How well do first-principles methods describe CrSbS3 (Pnma)?

Band gap. Calculations give 1.30 eV with mBEEF, 1.14 eV with r2SCAN, 1.26 eV with PBEsol+DMFT, 1.71 eV with HSE06, 0.89 eV with PBE, 0.54 eV with LDA, 1.07 eV with r2SCAN+rVV10, 2.04 eV with HSE12 and 0.30 eV with PBEsol. Experiment gives 0.9 eV (resistivity against temperature).